compound & space group & system & theory & remark & ω$_{max}$(Γ) [cm^-1] & experiment \\
\hline
Ti$_3$O (titanium oxide) & Cmmm & - & MACE-MPA-0 (machine-learned potential) & without LO-TO splitting & 375 & - \\
In$_2$Al$_2$P$_3$As & R3m & -1% uniaxial strain along [0001] & r²SCAN & without LO-TO splitting & 449 & - \\
Ti$_6$AgGe (titanium silver germanide) & P-6m2 & - & PBEsol & without LO-TO splitting & 292 & - \\
Ba2GeO4 & I4/mmm & +1% uniaxial strain along [001] & PBEsol & without LO-TO splitting & 508 & - \\
intermetallic HfZrAu$_8$ & P4/m & - & N12 & without LO-TO splitting & 177 & - \\
Cd4ZnSeTe4 & I-4m2 & -0.75% biaxial strain in the (001) plane & PET-MAD-S 1.6 (machine-learned potential) & without LO-TO splitting & 188 & - \\
MgPd5As & P4/mmm & - & r²SCAN & without LO-TO splitting & 247 & - \\
BP & P-6m2 & -3% uniaxial strain along [1-100], other dimensions held & GFN1-xTB (tight binding) & without LO-TO splitting & 1001 & unstrained BP (zinc blende, F-43m): highest zone-centre phonon 794 cm⁻¹ (300 K, Raman scattering) \\
Sr4PbO5 & I4 & - & r²SCAN & without LO-TO splitting & 362 & - \\
Sn$_2$Si$_3$Ge$_3$ & Pm & - & BEEF-vdW & without LO-TO splitting & 375 & - \\
hexagonal Ti$_3$Sn & - & - & PET-OMat-S (machine-learned potential) & without LO-TO splitting & 259 & - \\
Hf$_2$VS$_3$Te$_3$ & P3m1 & - & r²SCAN+rVV10 & without LO-TO splitting & 316 & - \\
AgCuHgGeSe$_4$ & I-4 & - & PBEsol & without LO-TO splitting & 256 & - \\
intermetallic Mo$_2$RhAl & Pmmm & - & PET-MAD-S 1.6 (machine-learned potential) & without LO-TO splitting & 344 & - \\
ZnY3N & Pmmm & on the lattice of MgY3N & r²SCAN & without LO-TO splitting & 367 & - \\
Na$_2$AgAs (sodium silver arsenide) & Cmcm & - & PBEsol & without LO-TO splitting & 245 & - \\